First-principles data

LiSnF3 [R3m], compare: mixture / DFT-LDA / volume in the local-density approximation 11.96 Å³/atom / LDA formation energy -2.711 eV per atom
Hf2Zr3N6 [C2/m], compare: mixture / DFT-LDA / volume in the local-density approximation 12.18 Å³/atom / LDA formation energy -1.984 eV per atom
BaSrS2 [R-3m], compare: mixture / DFT-LDA / volume in the local-density approximation 28.21 Å³/atom / LDA formation energy -2.220 eV per atom
U2MoB6 [Pbam], compare: elements / DFT-LDA / volume in the local-density approximation 10.34 Å³/atom / LDA formation energy -0.542 eV per atom / maximum local magnetic moment (LDA) 0.00 Bohr magnetons
PdAuSn8 [C222], compare: mixture / DFT-LDA / volume in the local-density approximation 23.54 Å³/atom / LDA formation energy -0.193 eV per atom
LiLuO2 [P2_1/c], compare: structure / DFT-LDA / volume in the local-density approximation 9.86 Å³/atom / LDA formation energy -3.228 eV per atom
SrCaF4 [P4/mmm], compare: mixture / DFT-LDA / volume in the local-density approximation 13.85 Å³/atom / LDA formation energy -4.193 eV per atom
ZnAl2Se4 [Amm2], compare: structure / DFT-LDA / volume in the local-density approximation 22.78 Å³/atom / LDA formation energy -0.766 eV per atom; vs observed: ZnAl2Se4 (I-4): volume = 23.58 Å³/atom (diffraction)
aluminum trifluoride [Cmmm], compare: structure / DFT-LDA / volume in the local-density approximation 12.05 Å³/atom / LDA formation energy -3.780 eV per atom; vs observed: AlF3 (R-3c): volume = 10.90 Å³/atom (diffraction), formation enthalpy = -1504 kJ/mol (298 K)
Ru4Pt4Sb [Cmmm], compare: mixture / DFT-LDA / volume in the local-density approximation 15.37 Å³/atom / LDA formation energy -0.072 eV per atom
WFe4Al3 [Im-3m], compare: mixture / DFT-LDA / volume in the local-density approximation 11.42 Å³/atom / LDA formation energy -0.343 eV per atom / maximum local magnetic moment (LDA) 0.00 Bohr magnetons
YAuSn [P6_3mc], compare: structure / DFT-LDA / volume in the local-density approximation 22.17 Å³/atom / LDA formation energy -0.928 eV per atom; vs observed: volume = 22.87 Å³/atom (diffraction)
CaEr6Ir2Po2 [Imm2], compare: mixture / DFT-LDA (remark: 4f levels left out) / volume in the local-density approximation 25.42 Å³/atom / LDA formation energy -0.827 eV per atom
LiBaF3 [Pm-3m], compare: mixture / DFT-LDA / volume in the local-density approximation 11.75 Å³/atom / LDA formation energy -3.773 eV per atom
Ti2RhIrBi2 [P-4m2], compare: mixture / DFT-LDA / volume in the local-density approximation 19.55 Å³/atom / LDA formation energy -0.497 eV per atom
Ti2FeRh5B2 [P4/mbm], compare: mixture / DFT-LDA / volume in the local-density approximation 12.00 Å³/atom / LDA formation energy -0.556 eV per atom / maximum local magnetic moment (LDA) 2.93 Bohr magnetons
barite-type potassium chlorate(VII), compare: mixture / DFT-LDA / volume in the local-density approximation 13.52 Å³/atom / LDA formation energy -1.013 eV per atom; vs observed: volume = 14.80 Å³/atom (120 K, diffraction), formation enthalpy = -432.75 kJ/mol (298 K)
KLi4Br5 [P2_1], compare: mixture / DFT-LDA / volume in the local-density approximation 25.80 Å³/atom / LDA formation energy -1.582 eV per atom
BiZnO2Cl [P4mm], compare: mixture / DFT-LDA / volume in the local-density approximation 16.91 Å³/atom / LDA formation energy -1.544 eV per atom
SrPdH3 [Pm-3m], compare: elements / DFT-LDA / volume in the local-density approximation 10.61 Å³/atom / LDA formation energy -0.713 eV per atom
MgGaBO4 [I-4], compare: elements / DFT-LDA / volume in the local-density approximation 10.24 Å³/atom / LDA formation energy -2.646 eV per atom
LaPtGe [I4_1md], compare: elements / DFT-LDA / volume in the local-density approximation 21.91 Å³/atom / LDA formation energy -1.091 eV per atom
PdAl [P2_13], compare: mixture / DFT-LDA / volume in the local-density approximation 13.90 Å³/atom / LDA formation energy -0.965 eV per atom; vs observed: PdAl (phase not stated): formation enthalpy = -185 kJ/mol
Cs2Li4Mo3O12 [P1], compare: elements / DFT-LDA / volume in the local-density approximation 17.65 Å³/atom / LDA formation energy -2.360 eV per atom